Computed values

DFT (LDA) predicts that LaCu2Al3 (P6/mmm, No. 191) has a cell volume per atom of 16.9 Å3/atom. PET-OMAD-S (machine-learned potential) predicts that Li2PbSSe2 (Cmc2_1, No. 36) has a bulk modulus K of 27 GPa. SevenNet-0 (machine-learned potential) predicts that SrPt3Si2 (P6/mmm) has a Hill shear modulus of 23.66 GPa, an E_Hill of 67.16 GPa, an elastic constant C11 of 154.2 GPa, an elastic constant C12 of 124.0 GPa, an elastic constant C13 of 126.3 GPa and an elastic constant C33 of 195.1 GPa. DFT (r2SCAN) gives NaScAg2Cl6 (R3) (+1.5% biaxial strain in the (0001) plane) a unit cell dimension a of 6.871 angstrom, a lattice constant c of 17.75 angstrom, a crystal density of 3.408 g/cm3, an average distance from each atom to its closest neighbor of 2.560 angstrom, a minimum first-shell coordination distance d_min of Ag of 2.642 angstrom and a distance from silver to the furthest atom in its first coordination sphere of 2.999 angstrom. DFT-PBEsol gives K3TlF4 (Pm-3m, No. 221) a cell volume per atom of 19.4 Å3/atom. hybrid DFT (HSE06) predicts that Al2Se5 (I4/m, No. 87) (in the In2Se5 lattice) has a computed E_g^dir of 2.363 eV. r2SCAN+rVV10 gives Mn3HgTe4 (Pm, No. 6) (remark: not the ground state) a largest on-site spin moment of 4.608 Bohr magnetons. PET-OMat-S (machine-learned potential) gives TiPt2O6 (P-31m, No. 162) (remark: without LO-TO splitting) a highest phonon wavenumber at q = 0 (without LO–TO splitting) of 679 1/cm. rev-vdW-DF2 gives hexagonal yttrium disilicide (under +3.6% shear between [0001] and [1-100]) (remark: without LO-TO splitting) a highest phonon wavenumber at q = 0 (without LO–TO splitting) of 398 1/cm. DFT-PBEsol gives SnGe2SiO8 (Immm, No. 71) a bulk modulus K of 222 GPa. hybrid DFT (HSE06) gives full-Heusler Co2FeAl (uniaxial strain ε = -2.4% along [001]) a mean density of states in a window of roughly ±0.2 eV centred on E_F of 0.308 states/eV per atom, a degree of spin polarisation around E_F of -8.03 %, a largest on-site spin moment of 3.165 Bohr magnetons, a total energy per atom referenced to zero strain of 3.986 meV per atom and a uniaxial stress σ (positive in tension) of -5.381 GPa. When CoFe0.5Al0.5 (Pm-3m) is measured, the ordered moment is 2.68 μB (film, 10 nm, for Fe, 300 K, XMCD sum rules). HISS gives ZrFePt2 (C2/m, No. 12) a magnetic moment per atom of 0.66 μB/atom. hybrid DFT (HSE06) gives Ru3Pt2Ni (P4/mmm, No. 123) (under biaxial strain of -0.75% in the (100) plane) a computed band gap of 0.00 eV. SCAN+rVV10 predicts that Al2SeS (P2/m, No. 10) has a cell volume per atom of 23.5 Å3/atom. DFT-PBEsol gives NbNS (P2_1/c, No. 14) a heat of formation of -0.91 eV per atom. DFT (r2SCAN) predicts that HfV3P2 (I4mm, No. 107) (under biaxial strain of -1.5% in the (110) plane) has a mean density of states in a window of roughly ±0.2 eV centred on E_F of 0.696 states/eV per atom, a total energy per atom referenced to zero strain of 9.567 meV per atom and a mean in-plane stress (negative in compression) of -7.540 GPa. SOGGA gives Ag10PtAu (Fmmm, No. 69) (under biaxial strain of -1.5% in the (100) plane) a cell volume per atom of 16.0 Å3/atom. DFT-PBEsol gives Sr2Pt2Cd (Immm, No. 71) a resistivity ρ at 300 K of 14.1 μΩ·cm. DFT-PBEsol gives Ta3Se (Pm-3n, No. 223) a heat of formation of -0.01 eV per atom. SevenNet-0 (machine-learned potential) predicts that InAl3AsSb3 (Cm, No. 8) (under biaxial strain of +1% in the (001) plane) has a lowest ω_opt(Γ) (< 0 if imaginary) of 48.66 1/cm. PET-OMat-S (machine-learned potential) gives CdS (cadmium sulphide) (R3m, No. 160) a cell volume per atom of 26.2 Å3/atom. Experimentally, CdS (F-43m) has a volume of 24.81 Å³/atom (diffraction). DFT (LDA) gives IrAgCu2 (P4/mmm, No. 123) a computed band gap of 0.00 eV. DFT (r2SCAN) gives Ca4Cu4As2BiSb (Imm2, No. 44) a crystal density of 5.626 g/cm3, an average distance from each atom to its closest neighbor of 2.714 angstrom, a unit cell dimension a of 4.338 angstrom, a lattice parameter b of 16.21 angstrom, a lattice constant c of 7.515 angstrom and an average bond length from Sb to its 3 closest atoms of 2.468 angstrom. MACE-MPA-0 (machine-learned potential) predicts that Ti3Ga (Pm-3n, No. 223) has a heat of formation of -0.31 eV per atom.